First-principles data

[PBE] ZrSeTe in P3m1, no. 156, nanosheet, 4L (remark: doubtful): vacuum work function = 4.9 eV
[HSE06@PBE] CsPbBr3 in I4/mcm, (100) surface, 4.2 Å film: computed band-gap energy = 2.8 eV
[PBEsol] CoNiSi4(110) surface in I41/amd, no. 141, slab thickness = 5.7 Å: γ_surf = 1.9 J/m^2
[GW (G0W0@PBE)] FeAs2 in Pnnm, P substituting for As, 25% P: computed largest energy gap near the Fermi level = 0.427 eV, computed E_gap (HOMO-LUMO) = 0.427 eV; vs experiment: undoped FeAs2 (Pnnm): band gap 0.22 eV
[MS2] ordered W0.5Mo0.5 in Ama2, no. 40: density of states within about 0.4 eV of the Fermi energy = 0.509 states/eV per atom
[PBEsol] AuGa(001) surface in Pnma, no. 62, slab thickness = 9.4 Å: vacuum work function = 4.3 eV
[LDA] Mg4AsBr3Cl2 in P-62m, no. 189: electron band mass = 0.27 m_0
[PBEsol] rhombohedral silver antimony ditelluride, neutral native Ag interstitial, 28-atom supercell: displacement d_max of the most displaced host atom = 0.262 Å
[r²SCAN+SOC] ordered Mg0.4Cd0.2Zn0.4S in R3m, no. 160 (remark: doubtful: it includes the strain energy of another functional's geometry): formation energy per atom = -1.2 eV per atom
[PBE] Hf2CS in R-3m, no. 166, neutral H interstitial defect, 28-atom supercell: density of states within about 0.4 eV of the Fermi energy = 0.250 states/eV per atom
[r²SCAN] WC-type molybdenum mononitride(11-20) surface in P-6m2, no. 187, slab thickness = 8.6 Å (remark: doubtful: it includes the strain energy of another functional's geometry): γ_surf = 2.0 J/m^2
[PBE] Ge5Si in P63mc: lattice parameter along the a axis = 4.027 Å, c-axis length = 19.92 Å
[PBE] ordered Zn0.5Cd0.5Sn2O3 in Cm, no. 8: theoretical density = 5.712 g/cc, nearest-neighbor distance averaged over all atoms = 2.165 Å, lattice parameter along the a axis = 9.933 Å, cell length b = 5.517 Å, c-axis length = 8.631 Å, lattice parameter β (conventional cell) = 113.1 °
[MACE-MPA-0 (machine-learned potential)] NiCoAl(110) surface in F-43m, no. 216, slab thickness = 3.9 Å: γ_surf = 1.4 J/m^2
[PBEsol] corundum V2O3 in R-3c, (0001) surface, 9.5 Å film: density of states within about 0.2 eV of the Fermi energy = 0.606 states/eV per atom, spin polarization P close to the Fermi level = 28.85 %
[SevenNet-0 (machine-learned potential)] HfNb5N6 in C2/m, no. 12: formation energy per atom = -1.2 eV per atom